Computed values

When α-BiLi is calculated with r2SCAN meta-GGA, the enthalpy of formation is -0.4 eV per atom.
When TiRa2PoO6 (P4mm) is calculated with r2SCANh, the enthalpy of formation is -2.6 eV per atom.
We ran r2SCAN+D4 on iodine(III) chloride (P-1) and found that its enthalpy of formation is -0.3 eV per atom. In experiments on it, the formation enthalpy is -90 kJ/mol (298 K).
When Al3CoO6 (R3) is calculated with r2SCAN+U, the enthalpy of formation is -2.8 eV per atom.
When SiNH7 (R3m) is calculated with r2SCAN+rVV10, the enthalpy of formation is -0.1 eV per atom.
When TiAl3-type Pt3V is calculated with GGA-PBE, the enthalpy of formation is -0.5 eV per atom. Experiment gives it a formation enthalpy of -110 kJ/mol (direct synthesis calorimetry at 1473 K).
When Ru3Ge3As4 (Im-3m) is calculated with r2SCAN meta-GGA, the enthalpy of formation is -0.2 eV per atom.
We ran r2SCAN+rVV10 on manganous acid (P1) and found that its enthalpy of formation is -1.5 eV per atom.
When LiFeW3Cl12 (P312) is calculated with r2SCAN+U+rVV10, the enthalpy of formation is -1.2 eV per atom.
When Ag3Lu5F18 (P-6) is calculated with HSE06 hybrid DFT, the enthalpy of formation is -3.5 eV per atom.
When AlZnV4Nb2 (Pmmm) is calculated with r2SCAN meta-GGA, the enthalpy of formation is -0.1 eV per atom.
We ran r2SCAN+rVV10 on ZnNdSb2 (P4/nmm) and found that its enthalpy of formation is -0.7 eV per atom.